Simulation summary

compound & symmetry & case & theory & remark & calculated direct band gap [eV] & expt. \\
\hline
C$_{5}$Si$_{4}$Sn & I$\bar{4}$m2, tetragonal & - & HSEsol & - & 2.015 & - \\
PZT 50/50 (Pb$_{2}$ZrTiO$_{6}$) & P4mm, tetragonal & - & DFT-PBEsol & - & 2.079 & - \\
GaIn$_{3}$S$_{4}$ & P3m1, trigonal & - & PBE+D3(BJ) & - & 0.830 & - \\
Cs2PbGeI6 & Fm-3m & +3% biaxial strain in the (001) plane & vdW-DF-cx & - & 0.808 & - \\
HZO (HfZrO$_{4}$) & P$\bar{4}$m2, tetragonal & - & HSE06+D3(BJ) & - & 6.125 & - \\
AlN$_{3}$ScY & Imm2, orthorhombic & - & DFT (r2SCAN) & - & 1.547 & - \\
Al$_{2}$SeTe & P$\bar{6}$m2, hexagonal & - & DFT (LDA) & - & 0.934 & - \\
Ag$_{5}$F$_{13}$Ti$_{2}$ & C2/m, monoclinic & +0.5% equibiaxial strain in (001) & RPBE & - & 1.896 & - \\
Li1 N1 O2 & Imm2, #44 & - & DFT-PBEsol & - & 2.187 & - \\
OSeSr$_{2}$ & R$\bar{3}$m, rhombohedral & with the lattice vectors of Sr$_{2}$OTe & DFT-PBE & - & 1.732 & - \\
CdClHgP & Pmm2, orthorhombic & - & PBEsol+D3 & - & 1.122 & - \\
MoO$_{9}$W$_{2}$ & P$\bar{3}$m1, trigonal & +1.2% equibiaxial strain in (0001) & DFT-PBE & - & 0.536 & - \\
Cd$_{2}$MgO$_{4}$Zn & R3m, rhombohedral & - & hybrid DFT (HSE06) & - & 1.739 & - \\
LaLuGeI2 & - & sheet & HSE06@PBE & - & 0.949 & - \\
Li6O2ClBr & P4/mmm & +3.6% uniaxial strain along [001] & DFT (LDA) & - & 4.290 & - \\
C$_{3}$Si$_{2}$Ti & I$\bar{4}$m2, tetragonal & -2% equibiaxial strain in (001) & GW (G₀W₀@PBE) & - & 1.312 & - \\
2H-CuAlO2 & P63/mmc & +1.2% biaxial strain in the (0001) plane & PBE0 & - & 4.803 & - \\
HfLi$_{2}$MoO$_{6}$ & R3, rhombohedral & - & HSE06@PBE & - & 4.434 & - \\
SnGeN2 & I-42d & at 16 GPa & DFT (r2SCAN) & doubtful: the gap is so narrow that the bands may be crossed or inverted & 0.665 & - \\
Zn4HgS5 & I-4m2 & on the lattice of Cd4HgS5 & PBE0 & - & 2.165 & - \\
Hf$_{3}$O$_{9}$Pb$_{2}$Sn & P$\bar{3}$m1, trigonal & - & DFT (r2SCAN) & - & 2.596 & - \\
ScCdInO4 & R3m & - & DFT (r2SCAN) & - & 1.731 & - \\
CuPt-ordered AlAs$_{2}$Ga & R3m, rhombohedral & - & DFT (r2SCAN) & - & 1.145 & - \\
BN$_{2}$Sc & P3m1, trigonal & P = 4 GPa & PBE+SOC & - & 1.896 & - \\
magnesium phosphide (Mg$_{3}$P$_{2}$) & Pn$\bar{3}$m, cubic & - & GW (G₀W₀@PBE) & - & 1.838 & Mg3P2 (Ia-3): band gap = 1.6 eV (approximate value) \\
GeO$_{8}$SiSn$_{2}$ & C2, monoclinic & under uniaxial strain of +1.5% in the [100] direction & DFT-PBEsol & - & 2.651 & - \\
Ge$_{7}$Si$_{5}$ & Cm, monoclinic & shear strain of +3% between the [001] and [010] directions & GFN1-xTB (tight binding) & doubtful: the gap is so narrow that the bands may be crossed or inverted & 0.145 & - \\
ClPZr & P3m1, trigonal & -1.2% equibiaxial strain in (0001) & hybrid DFT (HSE06) & - & 2.538 & - \\
GeIn$_{2}$Na$_{2}$S$_{6}$ & Cc, monoclinic & under uniaxial strain of +1.6% in the [001] direction & DFT-PBEsol & - & 2.259 & unstrained GeIn2Na2S6 (Cc): band gap = 3.17 eV (powder, 298 K, UV-vis diffuse reflectance) \\
zinc-blende gallium arsenide & - & - & GW (G₀W₀@PBE) & - & 1.585 & band gap = 1.42 eV (cubic, direct) \\
O$_{8}$Si$_{3}$Ti & P3m1, trigonal & - & DFT-PBEsol & - & 4.378 & - \\
monoclinic indium monoselenide & - & - & PBE+D3 & - & 1.121 & InSe (hexagonal layered): smallest direct gap = 1.4 eV \\